compound	symmetry	case	experiment	method	remark	result
V3MoSe6Te2	Pm	-	-	rev-vdW-DF2	-	net magnetic moment μ 0.14 Bohr magnetons per atom
WNb₂	P-3m1, #164	under biaxial strain of -0.5% in the (0001) plane	-	DFT-PBEsol	-	mean atomic volume 16.7 Å^3/atom
Zn₃GaAlO₆	R3m, #160	-	-	SevenNet-0 (machine-learned potential)	-	lowest ω_opt(Γ) (< 0 if imaginary) 60.23 cm^-1
CsMnAs	P4/nmm, #129	-	-	DFT-PBEsol	-	highest spin magnetic moment among all atomic sites 3.274 Bohr magnetons
orthorhombic PVO₄	Cmcm, #63	under uniaxial strain of -2.4% in the [100] direction	unstrained PVO4 (Cmcm): ordered moment 0.8 μB (for V, 2 K, neutron powder diffraction)	DFT-r2SCAN	not the ground state	highest spin magnetic moment among all atomic sites 1.890 Bohr magnetons
AuCuSn₂	P3m1, #156	-3.6% biaxial strain parallel to (0001), zero out-of-plane strain	-	DFT-r2SCAN	-	average distance from each atom to its closest neighbor 2.621 Å; shortest Au–neighbor distance in the first coordination shell 2.631 Å; longest center-to-vertex distance in the Au coordination polyhedron 2.887 Å
Y₂GeSiO₇	C2/m, #12	C2/m-ordered, unlike-pair fraction 100%	-	mBJ	-	calculated band gap E_g 6.68 eV
zinc-blende AlAs	F-43m, #216	-	volume 22.67 Å³/atom (diffraction)	PW91	-	mean atomic volume 23.9 Å^3/atom
Fe₂PtPdNi₄	Pmmm, #47	-	-	DFT-PBEsol	-	crystal density 11.32 g cm⁻³; average distance from each atom to its closest neighbor 2.492 Å; lattice constant a 3.678 Å; b-axis length 3.689 Å; lattice constant c 7.007 Å; average Pt-site bond length (12 nearest neighbors) 2.620 Å
LiAgF2	C2/m	-	-	DFT-PBEsol	-	ΔE relative to Cm -57.32 meV per atom
ordered Hg₂Sn₀.₅Ge₀.₅Se₄	C2, #5	under uniaxial strain of +3.6% in the [010] direction	-	HSE06@PBE	-	calculated band gap E_g 0.98 eV
MnTi3O7	P21/m	-	-	PBE+U	-	formation energy per atom -3.22 eV per atom
TaNbAs2	Pm	-	-	DFT-PBEsol	-	calculated band gap E_g 0.00 eV
infinite-layer CaCuO₂	-	-	-	DFT-PBEsol	-	mean atomic volume 11.5 Å^3/atom
AlSbP₂Br₂	P2/m, #10	-	-	LAK	-	N(E) within ~0.2 eV of E_F 0.200 states/eV per atom
AuCu₃Sn₄	C2/m, #12	under biaxial strain of -0.8% in the (001) plane	-	CHGNet 0.3.0 (machine-learned potential)	-	strain energy per atom 0.423 meV per atom; average in-plane normal stress (+ tensile, − compressive) -0.392 GPa
YGe₂TaO₆	Fm-3m, #225	-	-	DFT-PBEsol	doubtful	harmonic average of the effective mass of holes over crystal directions 1.713 mₑ
CdHgS2	P3m1	-	-	PET-MAD-S 1.6 (machine-learned potential)	-	lowest ω_opt(Γ) (< 0 if imaginary) 29.26 cm^-1
ordered In₀.₅Sc₀.₅N	P3m1, #156	-	-	MACE-MPA-0 (machine-learned potential)	-	lowest ω_opt(Γ) (< 0 if imaginary) 113.3 cm^-1
BaPbHf₂O₆	P4/mmm, #123	applied [110]–[001] shear of +4.5%	-	DFT-PBEsol	-	electron band mass 0.86 mₑ
6H-CsMnF₃	-	-	-	DFT-r2SCAN	-	net magnetic moment μ 0.00 Bohr magnetons per atom
ordered YSc₀.₅In₀.₅N₂	R3m, #160	under biaxial strain of -1.5% in the (0001) plane	-	DFT-PBEsol	-	electron band mass 0.35 mₑ
AlIr	R-3m	on the lattice of AlCu	-	DFT (LDA)	-	calculated band gap E_g 0.00 eV
Ti₂CSn MAX phase	-	-	a = 3.163, c = 13.679 Å (211 MAX phase), density 6.36 g/cm³ (211 MAX phase, theoretical density from lattice parameters)	DFT-r2SCAN	-	lattice constant a 3.169 Å; lattice constant c 13.72 Å; crystal density 6.301 g cm⁻³; average distance from each atom to its closest neighbor 2.344 Å; shortest Sn–neighbor distance in the first coordination shell 2.952 Å; longest center-to-vertex distance in the Sn coordination polyhedron 3.169 Å